Computed values

Task: estimate the DFT-r2SCAN result for In<sub>6</sub>Se<sub>7</sub> [R-3m, No. 166].
Answer: calculated bandgap energy 0.00 eV
Experiment gives In6Se7 (monoclinic) a band gap of 0.34 eV (indirect).

Q: What does r²SCAN+rVV10 give for Nd<sub>4</sub>O<sub>5</sub>Se [P-3m1, No. 164] (remark: 4f moments left out)?
A: The net spin moment is 0.00 μB/atom.

Q: What does linear response in r²SCAN give for Be<sub>4</sub>Cu [P2<sub>1</sub>/m, No. 11]?
A: The electron-phonon coupling strength is 0.44.

Q: What does r²SCAN+rVV10 give for Al<sub>5</sub>Mn<sub>4</sub>Si<sub>3</sub> [P4mm, No. 99]?
A: The ΔH<sub>f</sub> is -0.29 eV/atom.

Task: estimate the DFT-HSE06 result for hexagonal Li2O2 [P63/mmc].
Answer: calculated minimum vertical gap between the valence and conduction bands 4.44 eV
In experiments on it, the optical gap is 3.0 eV (powder, 295 K, UV/Vis diffuse reflectance).

Q: What does DFT-r2SCAN give for Ta<sub>2</sub>Al<sub>2</sub>MgO<sub>9</sub> [Cc, No. 9]?
A: The bulk modulus B<sub>0</sub> is 185 GPa.

Task: estimate the DFT-HSE06 result for Ta<sub>4</sub>CaSrSi<sub>8</sub>O<sub>28</sub> [P1, No. 1].
Answer: calculated bandgap energy 5.50 eV

Q: What does DFT-r2SCAN give for Al<sub>2</sub>SrGe<sub>2</sub> [Pnma, No. 62]?
A: The calculated bandgap energy is 0.00 eV.

Q: What does DFT-PBEsol give for Cu<sub>6</sub>RhMg<sub>4</sub>Si<sub>6</sub> [Im-3m, No. 229]?
A: The ΔH<sub>f</sub> is -0.21 eV/atom.

Task: estimate the r²SCAN+rVV10 result for the (001) surface of ReSeS [C2/c].
Answer: valence band maximum below the vacuum level 5.52 eV

Task: estimate the DFT-r2SCAN result for CrGeO<sub>4</sub> [Cmmm, No. 65].
Answer: largest atom-resolved magnetic moment 1.82 μB, magnetization 0.41 T, magnitude of the spin polarisation P at the Fermi energy 100 % and ferromagnetic stabilization energy relative to the lowest competing magnetic order 19.2 meV per magnetic atom

Task: estimate the r²SCANh result for NbSrO<sub>2</sub>N [Ima2, No. 46].
Answer: calculated minimum vertical gap between the valence and conduction bands 1.41 eV, calculated E<sub>g</sub>^SOC 1.40 eV, crystal density 5.76 g cm⁻³ and E<sub>compound</sub> − E<sub>competing</sub> phases 14 meV atom⁻¹
As measured, NbSrO2N (alloy, I4/mcm) has a band gap of 1.9 eV (optical absorption edge). As measured, NbSrO2N (phase not stated) has a band gap of 1.8 eV.

Q: What does DFT-r2SCAN give for TiV4MoSi2 [P-4m2]?
A: The crystal density is 6.20 g cm⁻³, the E<sub>compound</sub> − E<sub>competing</sub> phases is 68 meV atom⁻¹, the cohesion energy is 5.27 eV/atom and the electronic density of states at the Fermi level N(E<sub>F</sub>) is 1.17 per eV per atom.

Q: What does r²SCAN, quasi-harmonic to first order give for Zr<sub>4</sub>CaAs<sub>5</sub> [R-3m, No. 166]?
A: The r²SCAN orientation-averaged coefficient of linear thermal expansion at 300 K is 10.2 ×10⁻⁶ K⁻¹, the linear thermal expansivity α averaged from 300 K to 1000 K using the r2SCAN meta-GGA is 10.7 ×10⁻⁶ K⁻¹, the thermodynamic Gruneisen parameter γ<sub>th</sub> at T = 300 K from the r2SCAN meta-GGA is 1.68 and the (∂P/∂T)_V at 300 K (r2SCAN) is 3.10 MPa/K.

Task: estimate the DFT-r2SCAN result for CaFeO3 [Pnma].
Answer: crystal density 4.54 g cm⁻³, E<sub>compound</sub> − E<sub>competing</sub> phases -27 meV atom⁻¹, cohesion energy 5.33 eV/atom and electronic density of states at the Fermi level N(E<sub>F</sub>) 0.18 per eV per atom

Task: estimate the DFT-r2SCAN result for AlBO<sub>3</sub> [P-62c, No. 190].
Answer: calculated bandgap energy 6.83 eV